Formula & Symmetry & Case & Functional & Remark & Result & experiment \\
\hline
ordered In0.5Al1.5S0.5Te2.5 & No. 8 & lattice fixed to that of InSb3STe5 & rVV10 & doubtful: a control may not isolate what it is meant to, or may not be quite as described & G_H 9.79 GPa; modulus of elasticity (Hill average) 24.74 GPa & - \\
BeKP & No. 194 & - & optPBE-vdW & - & electron effective mass 0.44 m_e & - \\
Pt6InAl & P4/mmm & - & MACE-MPA-0 (machine-learned potential) & - & atomic volume 16 Å^3/atom & - \\
BiSmLaO2 & No. 123 & - & PBEsol & - & N(E) within ~0.2 eV of E_F 2.258 states/eV per atom; spin polarization near E_F 93.44 %; maximum site-projected spin moment 5.191 Bohr magnetons & - \\
ordered In0.6Al0.4As0.6Sb0.4 & No. 44 & - & mBEEF & - & atomic volume 29 Å^3/atom & - \\
AgInSe2 (silver indium selenide) & No. 74 & - & PET-MAD-S 1.6 (machine-learned potential) & - & atomic volume 22 Å^3/atom & AgInSe2 (I-42d): volume 27.27 Å³/atom (diffraction) \\
YKO2 & No. 194 & under 10 GPa pressure & PET-MAD-S 1.6 (machine-learned potential) & - & B_0 120 GPa & - \\
Ba2MgCdAs4 & I-4m2 & - & PBEsol & - & atomic volume 26 Å^3/atom & - \\